DFT results

When C16H22Br6F2As2Sn [No. 2] is calculated with HSE06+D3(BJ), the effective mass of electrons is 1.56 m_0.
When pyrite-type RuS2 [No. 205] is calculated with HSE06, the theoretical smallest valence-to-conduction band gap at the same k-point is 2.206 eV. In experiments on it, the smallest direct gap is 1.85 eV.
We ran GGA-PBEsol on FeRuAu2O8 [I-4] and found that its formation enthalpy is -0.4 eV/atom.
When LiAg2PS4 [I-42m] is calculated with optB88-vdW, the V/N is 22 Å^3/atom.
We ran GGA-PBEsol on Al3CoNb2 [No. 65] and found that its V/N is 15 Å^3/atom.
When Al3As2In4P5 [No. 160] is calculated with GGA-PBEsol, the m_h* (harmonic average over directions) is 0.232 m_0.
We ran HSE06 on Al4AsGa3P6 [No. 160] and found that its V/N is 21 Å^3/atom.
We ran r²SCAN on NO2SrTa [No. 26] (-2% strain applied along the [010] axis) and found that its effective mass of electrons is 0.62 m_0.
When Cu11Mn3 [No. 12] is calculated with GGA-PBEsol, the average nearest-neighbor distance at the 12-coordinate Cu site is 2.552 Å.
When GaNiSc2 [No. 123] is calculated with MACE-MPA-0 (machine-learned potential), the lowest zone-center optical phonon frequency (negative if imaginary) is 92.89 cm⁻¹.
We ran SOGGA on La2Ni3Sb4Zn [No. 115] and found that its formation enthalpy is -0.7 eV/atom.
When Ag8Sn [No. 139] is calculated with GGA-PBEsol, the V/N is 17 Å^3/atom.
We ran PET-OMat-S (machine-learned potential) on Sb4Si3 [No. 215] (remark: without LO-TO splitting) and found that its highest-frequency Γ mode without LO–TO splitting is 348 cm⁻¹.
We ran PET-OMat-S (machine-learned potential) on AlGeLiO6Si [No. 3] and found that its V/N is 14 Å^3/atom.
When C18H12N2Se2 [No. 2] (2 GPa) is calculated with HSE06+D3(BJ), the D(E) averaged from about 0.4 eV below to about 0.4 eV above E_F is 0.046 states/eV per atom.
We ran r²SCAN on Co7Ir [No. 187] and found that its density ρ is 11.17 g/cm³, its avg. NN distance r_NN is 2.484 Å, its lattice parameter a is 5.052 Å, its c lattice constant is 4.068 Å and its average nearest-neighbor distance at the 12-coordinate Ir site is 2.526 Å.
When PtNi3Al4 [Im-3m] is calculated with EAM (force field), the V/N is 13 Å^3/atom.
We ran r²SCAN on B3Hf2 [No. 63] and found that its optical reflectance for 589 nm light is 45.12 %, its refractive index at 589 nm is 3.297 and its refractive index at 193 nm is 2.120.
We ran GGA-PBEsol on Ni4Pd3 [I4/mmm] and found that its D(E) averaged from about 0.2 eV below to about 0.2 eV above E_F is 1.492 states/eV per atom, its spin polarization near the Fermi level is -70.31 % and its largest local spin magnetic moment μ_spin is 0.760 μB.
We ran r²SCAN+rVV10 on Se2W [No. 187] (1.5 GPa) and found that its m_h* (harmonic average over directions) is 0.854 m_0. Experiment gives Se2W (monolayer, P63/mmc) a hole mass of 0.45 m_e (monolayer, temperature dependence of Shubnikov-de Haas oscillation amplitude).
When MoNb2O8 [No. 35] ((001) in-plane biaxial strain of +3%, no out-of-plane cell relaxation) is calculated with r²SCAN, the effective mass of electrons is 2.53 m_0.
We ran MS-B86bl on AlIn6P5Sb2 [No. 160] (-1.2% (0001) biaxial strain) and found that its V/N is 27 Å^3/atom.
We ran GGA-PBEsol on hexagonal Si2Ta ((0001) in-plane biaxial strain of +1.5%, no out-of-plane cell relaxation) and found that its D(E) averaged from about 0.2 eV below to about 0.2 eV above E_F is 0.358 states/eV per atom, its strain energy is 8.950 meV atom⁻¹ and its mean in-plane stress (negative in compression) is 6.511 GPa.
We ran r²SCAN on zircon LuO4V (+0.5% strain applied along the [110] axis) (remark: doubtful) and found that its m_h* (harmonic average over directions) is 6.482 m_0.
When AcLaSeTe3Tl2 [No. 12] (ordered, space group Cm, 42% unlike pairs) is calculated with PET-OMat-S (machine-learned potential), the bulk modulus is 25 GPa.
We ran r²SCAN on Al3Ru2 [No. 139] (2.5 GPa) and found that its lattice parameter a is 3.066 Å, its c lattice constant is 14.20 Å, its density ρ is 7.045 g/cm³, its avg. NN distance r_NN is 2.531 Å, its shortest Ru–X distance (X in the first shell) is 2.504 Å and its longest Ru–neighbour distance in the first coordination sphere is 3.066 Å.
When ordered Nb0.125Ta0.875 [No. 123] is calculated with MACE-MPA-0 (machine-learned potential), the single-crystal elastic constant C44 is 31.68 GPa, the VRH Poisson's ratio is 0.422, the aggregate compressional wave velocity V_P is 3.935 km/s, the v_t (polycrystal) is 1.449 km/s and the Debye characteristic temperature from elastic data is 185.8 K.
When UCuAs2 [P4/nmm] is calculated with GGA-PBEsol, the bulk modulus is 115 GPa.
We ran MS-B86bl on AuC2HgTi4 [No. 187] and found that its V/N is 14 Å^3/atom.
When Ba2SnTe3 [No. 15] is calculated with GLLB-SC, the effective mass of electrons is 0.30 m_0.
When CuMoP2Se6 [No. 15] is calculated with r²SCAN+rVV10, the m_h* (harmonic average over directions) is 0.756 m_0, the largest local spin magnetic moment μ_spin is 2.327 μB and the ΔE vs. C2 order is 0.188 meV atom⁻¹.
We ran GGA-PBEsol on RuIr3 [Pm-3m] (on the lattice of ZrIr3) and found that its D(E) averaged from about 0.2 eV below to about 0.2 eV above E_F is 1.098 states/eV per atom and its average electron speed at the Fermi level is 5.877 10⁵ m/s.